Compound  Space group  System  Method  Remark  Result  observed
SnSi3O8  C2  +1.5% isotropic strain within the (001) plane  HSE06@PBE  -  calculated band-gap energy 5.45 eV  -
Hf2Ge  I4/mcm  +1.5% strain along [001], no Poisson relaxation  DFT-PBEsol  -  E(ε) − E(0) 3.467 meV atom⁻¹; σ (uniaxial, tension positive) 3.902 GPa  -
Bi2CuK5  R-3m  -  hybrid DFT (HSE06)  -  electron effective mass 0.14 m_0  -
calcium iridate  P6_322  under an applied pressure of 2 GPa  DFT (LDA)  -  DOS near EF (about ±0.2 eV) 0.526 states/eV per atom  -
WTe3  Cmcm  on the lattice of NbTe3  rVV10  -  K0 35 GPa  -
Pd4PtNi5  C2/m  -  DFT-PBEsol  -  volume 12.7 Å³ per atom  -
Hf2PdSb3  P-4m2  -  DFT (r2SCAN)  -  calculated band-gap energy 0.00 eV  -
B7As3Sb4  R3  -2.4% biaxial strain in the (0001) plane  GLLB-SC  -  directionally averaged hole effective mass (harmonic mean) 0.239 m_0  -
Ga12Ni3CuNb8  R-3m  -  BEEF-vdW  -  volume 15.0 Å³ per atom  -
ZrFe4Hf  F-43m  uniaxial strain ∥ [001]: -2%  GAM  -  DOS near EF (about ±0.2 eV) 0.555 states/eV per atom; spin polarisation in the vicinity of the Fermi level -0.31 %; largest local magnetic moment (spin contribution) 2.194 μB  -
C18H12N2Se2  P-1  under an applied pressure of 6 GPa  rVV10  -  DOS near EF (about ±0.4 eV) 0.056 states/eV per atom  -
RbB3S5  P1  -  DFT (r2SCAN)  doubtful  directionally averaged hole effective mass (harmonic mean) 2.728 m_0  -
Al3Ga5Se5S3  P3m1  under an applied pressure of 4.5 GPa  HSE12  -  calculated band-gap energy 1.52 eV  -
Al5Ir6Si  Cmmm  -  DFT (r2SCAN)  without LO-TO splitting  highest optical phonon frequency at Γ 397 cm⁻¹  -
NbLuSr2O6  C2/m  in the unit cell of Sr2LaNbO6  SCAN+rVV10  -  calculated band-gap energy 3.57 eV  -
β-plumbous oxide  Pbcm  +2% strain along [010], no Poisson relaxation  DD-RSH-CAM  -  calculated min. direct gap 3.654 eV; median optical transition energy 6.428 eV  unstrained PbO (P4/nmm): smallest direct gap 2.84 eV (300 K, optical absorption)